Simulation summary

When YZnAsO [R$\bar{3}$m, No. 166] is calculated with DFT-HSE06, the calculated energy gap is 1.48 eV. Experiment gives YZnAsO (P4/nmm) a band gap of 1.9 eV (optical).